Calculated properties

| compound | space group | case | functional | result | experiment |
|---|---|---|---|---|---|
| Mg1 O4 Sc2 | Cmce, orthorhombic | - | r2SCAN | calculated energy gap 4.02 eV | - |
| Cl3 Na1 Zn1 | R-3, rhombohedral | - | HSE06 | wavenumber of the lowest-lying optical phonon at the Brillouin zone centre (negative if imaginary) 68.12 cm-1 | - |
| C6 Cd1 Cs2 Fe1 N6 | Fm-3m, cubic | under 4 GPa | HSE06 | calculated minimum vertical band gap 6.125 eV | - |
| TaTiN2 | Cmc21 | - | PBEsol | DOS within ~0.2 eV of E_F 0.601 states/eV per atom; VRH shear modulus G 207.8 GPa; Hill Young's modulus E_H 511.6 GPa; Poisson's ratio (Hill) 0.231; polycrystalline longitudinal sound velocity 7.491 km s⁻¹; polycrystalline shear wave velocity 4.431 km s⁻¹ | - |
| Cd1 Cs2 F6 Rb1 | C2/m, monoclinic | - | HSE06 | cell volume per atom 21.9 Å^3/atom | - |
| Ca1 Mg2 N2 | P-3m1, trigonal | uniaxial [0001] strain of -2.25%, laterally clamped | LDA | calculated minimum vertical band gap 2.312 eV | unstrained Ca1 Mg2 N2 (trigonal P-3m1): band gap 3.2 eV (powder, 300 K, diffuse reflectance) |
| Ca2 Cs1 O5 Ta1 | Immm, orthorhombic | - | vdW-DF3-opt2 | wavenumber of the lowest-lying optical phonon at the Brillouin zone centre (negative if imaginary) 86.93 cm-1 | - |
| Hf1 N3 Ti1 V1 | P3m1, trigonal | biaxially strained by +1.6% in the (0001) plane, cell otherwise fixed | r2SCAN | mean nearest-neighbour distance 2.156 Å; minimum first-shell distance around Hf 2.197 Å; maximum first-shell Hf–neighbour separation r_max 2.230 Å | - |